DFT results

Task: estimate the PBE result for wurtzite GaSb (space group P63mc).
Answer: bulk modulus B 46 GPa
In experiments on GaSb (zincblende, F-43m), the bulk modulus is 56.3 GPa.

Task: estimate the MACE-MPA-0 (machine-learned potential) result for Ti4IrCu3 (space group P4/mmm).
Answer: lowest Γ-point phonon frequency excluding acoustic modes (imaginary reported as negative) -75.42 cm^-1

Q: What does LDA give for MoCo2B4 (space group Immm)?
A: The N(E) within ~0.2 eV of E_F is 0.274 states/eV per atom.

Task: estimate the PBEsol result for L12 TaIr3 (space group Pm-3m) (+1.5% biaxial strain in the (001) plane).
Answer: average volume per atom 15 Å^3/atom
As measured, unstrained TaIr3 (Pm-3m) has a volume of 14.70 Å³/atom (diffraction).

Task: estimate the SevenNet-l3i5 (machine-learned potential) result for Pb2TiNbO6 (space group P4/mmm).
Answer: stiffness matrix element C44 58.22 GPa

Task: estimate the HSE06 result for H2O (space group P42nm).
Answer: theoretical minimum direct band gap 7.666 eV
As measured, H2O (ice, P63/mmc) has an optical gap of 7.4 eV (ultraviolet absorption edge).

Q: What does PBEsol give for Hf2ZrNbO8 (space group Pmm2) (-1.2% uniaxial strain along [001])?
A: The cell parameter a is 3.561 Å, the lattice constant b is 3.561 Å, the c-axis lattice parameter is 10.07 Å, the density is 8.701 g/cc, the average distance from each atom to its closest neighbor is 2.062 Å and the shortest bond length from Zr to its first coordination sphere is 2.075 Å.

Q: What does r2SCAN+D3(BJ) give for AlBN2 (space group P-6m2)?
A: The theoretical minimum direct band gap is 3.007 eV.

Task: estimate the r²SCAN result for Ba2ZnN2 (space group I4/mmm) (-3% biaxial strain in the (100) plane).
Answer: conduction-band effective mass 0.56 m_0

Q: What does PBE give for wurtzite ZnSe (space group P63mc) (+3% biaxial strain in the (0001) plane, other dimensions held)?
A: The average distance from each atom to its closest neighbor is 2.517 Å, the shortest bond length from Zn to its first coordination sphere is 2.517 Å and the maximum first-shell Zn–neighbour separation r_max is 2.540 Å.

Q: What does PET-OMat-S (machine-learned potential) give for MnTi2SnO6 (space group R3)?
A: The average volume per atom is 12 Å^3/atom.

Q: What does RPBE+D3 give for ordered Cd0.5Hg0.5Se0.5Te0.5 (space group Pmm2) (remark: doubtful: it includes the strain energy of another functional's geometry)?
A: The ΔH_f is -0.2 eV atom⁻¹.

Q: What does PW91 give for AlN (space group P63/mmc) (starting from the NiAs-type structure)?
A: The average volume per atom is 9 Å^3/atom.
Experiment gives AlN (P63mc) a volume of 10.43 Å³/atom (diffraction).

Task: estimate the PBE0 result for Ca2NH (space group P-3m1) (ε_[0001] = -1%, uniaxial).
Answer: theoretical minimum direct band gap 3.457 eV

Task: estimate the r²SCAN result for Zr3Si3N8 (space group P-6) (remark: doubtful: it includes the strain energy of another functional's geometry).
Answer: ΔH_f -1.3 eV atom⁻¹

Q: What does PET-OMat-S (machine-learned potential) give for CdCu4O5 (space group Cm)?
A: The lowest Γ-point phonon frequency excluding acoustic modes (imaginary reported as negative) is 59.89 cm^-1.

Q: What does revPBE give for Li2NF (space group P-6m2) (under an applied pressure of 10 GPa)?
A: The N(E) within ~0.2 eV of E_F is 0.095 states/eV per atom.

Task: estimate the LDA result for ordered Hf0.5Ti0.5S2 (space group P2/m) (remark: doubtful: it includes the strain energy of another functional's geometry).
Answer: ΔH_f -1.6 eV atom⁻¹

Q: What does rigid-ion Morse (force field) give for MgO (space group P42/mnm) (-2% uniaxial strain along [001])?
A: The average volume per atom is 13 Å^3/atom.
Measurements on unstrained MgO (Fm-3m) find a volume of 9.34 Å³/atom (diffraction).

Q: What does GFN1-xTB (tight binding) give for SnSi3C2Ge2 (space group Pmm2)?
A: The lowest Γ-point phonon frequency excluding acoustic modes (imaginary reported as negative) is 73.18 cm^-1.

Task: estimate the BLYP result for CsMn2P2 (space group I4/mmm).
Answer: N(E) within ~0.2 eV of E_F 0.691 states/eV per atom, spin polarization near E_F -68.52 % and maximum local spin moment 1.844 μ_B
In the lab, CsMn2P2 (I4/mmm) shows an ordered moment of 2.94 μB (for Mn, at 3.5 K, by neutron diffraction, on a powder).

Q: What does PBEsol give for an atomically thin sheet of GaTe (ε_biax = +1% in plane)?
A: The lowest Γ-point phonon frequency excluding acoustic modes (imaginary reported as negative) is 43.17 cm^-1.

Task: estimate the PBE+D3(BJ) result for ordered AlSe0.625S0.375 (space group Cm).
Answer: average volume per atom 23 Å^3/atom

Q: What does PBEsol give for ScInAl2N4 (space group P3m1) (-3% biaxial strain in the (10-10) plane)?
A: The strain energy per atom is 19.94 meV per atom and the mean in-plane stress (negative in compression) is -8.471 GPa.